{"compound": "RuCuAl4", "space_group": "I422, #97", "method": "GGA-PBE", "computed band gap [eV]": 0.0}
{"compound": "NbWO4", "space_group": "Cmmm, #65", "method": "GGA-PBEsol", "lattice constant a [Å]": 6.982, "lattice constant b [Å]": 7.043, "lattice constant c [Å]": 2.765, "density [g/cm³]": 8.323, "mean distance to the nearest neighbour [Å]": 1.991}
{"compound": "PtPdGe2", "space_group": "Pmc2_1, #26", "system": "+1% uniaxial strain along [001]", "method": "GGA-PBEsol", "lattice constant a [Å]": 3.624, "lattice constant b [Å]": 6.125, "lattice constant c [Å]": 5.785, "density [g/cm³]": 11.56, "mean distance to the nearest neighbour [Å]": 2.490, "shortest distance from Pt to its first shell of neighbours [Å]": 2.480}
{"compound": "PbMnCl2I2", "system": "nanosheet", "method": "HSE03", "largest spin moment on one atom [μB]": 4.550}
{"compound": "Na4TeO5", "space_group": "P-1", "system": "-1.2% biaxial strain in the (100) plane", "method": "GGA-PBE", "mean electron mass [electron masses]": 0.44}
{"compound": "Zr4Cu4HgGe", "space_group": "Cmmm, #65", "system": "-1% biaxial strain in the (010) plane", "method": "SevenNet-0 (machine-learned potential)", "volume [Å³ per atom]": 17}
{"compound": "willemite-II trisilicon tetranitride", "system": "-1% biaxial strain in the (111) plane", "expt.": "unstrained Si3N4 (cubic spinel, Fd-3m): band gap = 4.8 eV (powder, soft X-ray absorption and emission spectroscopy)", "method": "GFN1-xTB (tight binding)", "computed smallest direct gap [eV]": 5.130}
{"compound": "K2BiNbO6", "space_group": "Pmm2", "method": "r²SCAN", "energy of formation [eV per atom]": -2.0}
{"compound": "TaSbO5", "space_group": "I4mm", "method": "SevenNet-0 (machine-learned potential)", "volume [Å³ per atom]": 19}
{"compound": "alpha-WB", "space_group": "I41/amd", "expt.": "formation enthalpy = -71.1 kJ/mol (tetragonal, 298 K)", "method": "GGA-PBE", "energy of formation [eV per atom]": -0.4}
{"compound": "SiCO4", "space_group": "Cmmm, #65", "method": "PBE+D3(BJ)", "volume [Å³ per atom]": 8}
{"compound": "VGe3", "space_group": "Pm-3n", "method": "GGA-PBEsol", "volume [Å³ per atom]": 16}
{"compound": "ordered CuTe0.5Se0.5", "space_group": "P3m1, #156", "method": "MACE-MPA-0 (machine-learned potential)", "volume [Å³ per atom]": 22}
{"compound": "SrTl", "space_group": "Pm-3m, #221", "system": "+2.4% biaxial strain in the (001) plane", "method": "PW91", "lowest optical phonon at the zone centre (negative if imaginary) [cm⁻¹]": 81.04}
{"compound": "Mn3Fe9Co4", "space_group": "Pmmm", "system": "+0.75% uniaxial strain along [001]", "method": "GGA-PBEsol", "density of states within about 0.4 eV of the Fermi level [states/eV per atom]": 0.978, "spin polarisation near the Fermi level [%]": 19.71, "largest spin moment on one atom [μB]": 2.491}
{"compound": "AlYO3", "space_group": "P3m1, #156", "expt.": "AlYO3 (Pnma): bulk modulus = 204 GPa (room-temperature measured value quoted from Poirier)", "method": "MACE-MPA-0 (machine-learned potential)", "remark": "doubtful: it relaxed to a cell whose proportions differ from the given one's by over 8%", "bulk modulus [GPa]": 83}